First-principles data

WV₄C₅ in P-6m2 by LDA → theoretical energy band gap 0.00 eV
SrZrF₆ in Fm-3m by GGA-PBEsol → ρ 2.827 g/cm^3, ⟨d_NN⟩ 2.060 Å, lattice constant a 8.828 Å, mean bond length between the Zr site and its 6 nearest neighbours 2.011 Å
LaZnGa₂ in R-3m by PET-OMAD-S (machine-learned potential) → stiffness matrix element C44 46.79 GPa, ν_VRH 0.280, polycrystalline P-wave velocity 4.069 km s⁻¹, isotropic aggregate V_S 2.249 km s⁻¹, Debye temperature from elastic wave velocities 271.4 K
ZrTa2C in Cmmm, +1% biaxial strain in the (001) plane by PET-OMat-S (machine-learned potential) → lowest zone-center optical phonon frequency (negative if imaginary) 123.1 cm⁻¹
Cu4As in I4/m by GGA-PBEsol → K_0 144 GPa
ordered Ta₀.₇₅Nb₀.₂₅Pd in I4/mmm by SevenNet-0 (machine-learned potential) → cell volume per atom 16.6 Å^3/atom
Hf₃NbC₂N₂ in P4mm by WC → density of states within about 0.2 eV of the Fermi energy 0.279 states/eV per atom
IrNi₂InB in P4/mmm by SOGGA → density of states within about 0.4 eV of the Fermi energy 0.467 states/eV per atom
CaMgGe in F-43m by BLYP+D3 → cell volume per atom 25.3 Å^3/atom
Si₃Se₄ in Pbam, +0.8% [010] uniaxial strain by r²SCAN → E(ε) − E(0) 1.801 meV/atom, uniaxial stress σ (positive in tension) -0.925 GPa
ordered Cs₀.₅Rb₀.₅K₂TeH in I4/mmm, -3% [110] uniaxial strain by HSE → theoretical direct band gap 3.136 eV
La₂CdO₂ in I4/mmm by vdW-DF-cx → stiffness matrix element C33 78.65 GPa, stiffness matrix element C44 20.38 GPa, ν_VRH 0.299, polycrystalline P-wave velocity 3.990 km s⁻¹, isotropic aggregate V_S 2.138 km s⁻¹, Debye temperature from elastic wave velocities 253.2 K
ordered InSe₂.₅S₀.₅ in P1 by LDA → lowest zone-center optical phonon frequency (negative if imaginary) 33.36 cm⁻¹
Al6PAs5 in P3m1 by GFN1-xTB (tight binding) → cell volume per atom 21.6 Å^3/atom
GaAs in P4₂/mnm by HSE → cell volume per atom 24.2 Å^3/atom; vs lab value: GaAs (F-43m): volume 22.59 Å³/atom (diffraction)
MgAu₂Sn in Fm-3m by HSE → theoretical energy band gap 0.00 eV
AgLuZn in P-62m by SevenNet-l3i5 (machine-learned potential) (remark: doubtful: it relaxed to a cell whose proportions differ from the given one's by over 8%; without LO-TO splitting) → ω_max(Γ) 149 cm⁻¹
AgNCO in Cmcm by LDA → cell volume per atom 14.2 Å^3/atom
ordered SnTe₀.₇₅Se₀.₂₅ in C2 by LDA (remark: doubtful: it includes the strain energy of another functional's geometry) → E_form -0.15 eV/atom
K₄CdBi₂ in R-3m by LDA → theoretical direct band gap 0.361 eV
AgCuF6 in R-3 by SevenNet-0 (machine-learned potential) → stiffness matrix element C44 22.61 GPa, ν_VRH 0.228, polycrystalline P-wave velocity 3.067 km s⁻¹, isotropic aggregate V_S 1.821 km s⁻¹, Debye temperature from elastic wave velocities 244.7 K
Ti3W2 in R-3m by EAM (force field) (remark: without LO-TO splitting) → ω_max(Γ) 312 cm⁻¹
AlBN2 in R3m, at 3 GPa by HSE06+BSE → n(589 nm) with excitonic effects 2.230
LiAgCu in Imm2 by GGA-PBEsol (remark: doubtful) → avg. Fermi velocity v_F 9.158 10⁵ m/s